Calculations on AgCaSi3 [I4mm, No. 107] with r2SCAN meta-GGA yield a mass density of 4.121 g/cc, a mean nearest-neighbour distance of 2.630 angstrom, a unit cell dimension a of 4.278 angstrom, a unit cell dimension c of 10.23 angstrom and an avg. NN distance at the Ag site (5 neighbors) of 2.539 angstrom.
With HSE06+D3, we obtain for CdPSeO2 [C2/m, No. 12] a mass density of 4.480 g/cc, a mean nearest-neighbour distance of 1.841 angstrom, a unit cell dimension a of 5.956 angstrom, a b of 9.507 angstrom, a unit cell dimension c of 6.663 angstrom and a conventional unit cell angle β of 91.47 deg.
Calculations on ordered Na0.5K0.5H [R3m, No. 160] with r2SCAN meta-GGA yield a mass density of 1.464 g/cc, a mean nearest-neighbour distance of 2.589 angstrom, a unit cell dimension a of 3.597 angstrom, a unit cell dimension c of 19.47 angstrom and an avg. NN distance at the Na site (6 neighbors) of 2.555 angstrom.
Calculations on LaGeS [P4/nmm, No. 129] with r2SCAN meta-GGA yield a mass density of 5.538 g/cc, a mean nearest-neighbour distance of 2.863 angstrom, a unit cell dimension a of 3.963 angstrom, a unit cell dimension c of 9.302 angstrom and an avg. NN distance at the La site (9 neighbors) of 3.139 angstrom.
Calculations on Sc3SbGa4O12 [P2, No. 3] with HSE06 hybrid DFT yield a mass density of 4.997 g/cc, a mean nearest-neighbour distance of 1.877 angstrom, a unit cell dimension a of 4.910 angstrom, a b of 9.545 angstrom, a unit cell dimension c of 5.164 angstrom and a conventional unit cell angle β of 92.76 deg.
With r2SCAN meta-GGA, we obtain for Ba2GaO3Cl [P4/nmm] a mass density of 5.717 g/cc, a mean nearest-neighbour distance of 2.334 angstrom, a unit cell dimension a of 4.021 angstrom, a unit cell dimension c of 15.37 angstrom and an avg. NN distance at the Ga site (5 neighbors) of 2.008 angstrom.
Calculations on AuMgCsSe2 [Cmme, No. 67] with r2SCAN meta-GGA yield a mass density of 5.626 g/cc, a mean nearest-neighbour distance of 2.725 angstrom, a unit cell dimension a of 6.588 angstrom, a b of 14.60 angstrom, a unit cell dimension c of 6.285 angstrom and an avg. NN distance at the Se site (3 neighbors) of 2.554 angstrom.
Calculations on VSTe [P3m1, No. 156] with rVV10 yield a mass density of 5.096 g/cc, a mean nearest-neighbour distance of 2.500 angstrom, a unit cell dimension a of 3.517 angstrom, a unit cell dimension c of 12.81 angstrom and an avg. NN distance at the V site (6 neighbors) of 2.570 angstrom.
With r2SCAN meta-GGA, we obtain for Bi2BaO6 [P-31m, No. 162] a mass density of 6.853 g/cc, a mean nearest-neighbour distance of 2.188 angstrom, a unit cell dimension a of 5.619 angstrom, a unit cell dimension c of 5.772 angstrom and an avg. NN distance at the Ba site (6 neighbors) of 2.728 angstrom. As measured, it has a = 5.576, c = 5.785 Å (powder, diffraction).
With r2SCAN meta-GGA, we obtain for WSe3 [Im-3, No. 204] a mass density of 7.804 g/cc, a mean nearest-neighbour distance of 2.482 angstrom, a unit cell dimension a of 8.947 angstrom and an avg. NN distance at the Se site (2 neighbors) of 2.482 angstrom.
Calculations on WHfK2O6 [Fm-3m, No. 225] with r2SCAN meta-GGA yield a mass density of 6.904 g/cc, a mean nearest-neighbour distance of 2.128 angstrom, a unit cell dimension a of 8.022 angstrom and an avg. NN distance at the Hf site (6 neighbors) of 2.079 angstrom.
With r2SCAN meta-GGA, we obtain for CdSrOTe [P63mc, No. 186] a mass density of 5.496 g/cc, a mean nearest-neighbour distance of 2.396 angstrom, a unit cell dimension a of 4.292 angstrom, a unit cell dimension c of 13.02 angstrom and a mean first-shell distance at the Cd site of 2.125 angstrom.